- HfP2S6 (space group R3): r2SCAN+rVV10 formation energy per atom -0.79 eV/atom
- FePO4 (space group Cmcm): the RPA on two polymorphs random-phase approximation (RPA) correction to the energy with respect to the initial structure 0.0 meV/atom, E_RPA − E_RPA(start) 0.0 meV/atom
- Ca3PN (space group Pm-3m): AFQMC on cohesion (with the RPA's size correction) atomisation energy per atom calculated with AFQMC 3.87 eV/atom, ratio of the correlation contribution to the total cohesive energy 43 %
- Ni2Mo3O8 (space group P63mc): HSE highest magnetic moment on any atom 1.71 Bohr magnetons, magnetisation μ0M 0.00 T, energy of the lowest non-ferromagnetic order relative to the ferromagnetic state -266 meV per magnetic atom; vs experiment: ordered moment = 1.47 μB (hexagonal, polar honeycomb M2Mo3O8 type, single crystal, for Ni, 2 K, single-crystal neutron diffraction)
- LuIrO4 (space group Cmmm): r²SCAN atomic volume 12.3 A^3/atom
- Cu3SnO4 (space group C2/m): r2SCAN+rVV10 highest magnetic moment on any atom 0.62 Bohr magnetons, magnetisation μ0M 0.00 T, energy of the lowest non-ferromagnetic order relative to the ferromagnetic state -7.5 meV per magnetic atom
- TcAg2Zn (space group R-3m): r²SCAN net magnetization 0.00 Bohr magnetons per atom
- RhHfO2(BO3) (space group Pc): r²SCAN mass density 7.93 g/cm3, formation energy with respect to competing phases 34 meV/atom, cohesive energy Ec 6.51 eV/atom